First-principles data

Q: What does DFT-HSE06 give for Zr2Ga (P63/mmc) (remark: doubtful: it includes the strain energy of another functional's geometry)?
A: The heat of formation is -0.49 eV atom⁻¹.
Experimentally, Zr2Ga (I4/mcm) has a formation enthalpy of -160.2 kJ/mol (powder, high-temperature direct synthesis calorimetry).

Q: What does DFT-r2SCAN give for a substitutional scandium impurity at the lutetium site in LuVO4 (lutetium vanadate) (C2/c, monoclinic) (1-in-4 replacement)?
A: The cell length a is 7.008 Å, the b is 10.92 Å, the cell parameter along the c axis is 4.954 Å, the average of the 8 shortest interatomic distances from the doping site is 2.263 Å and the lattice volume change on a per-atom basis is -1.960 %.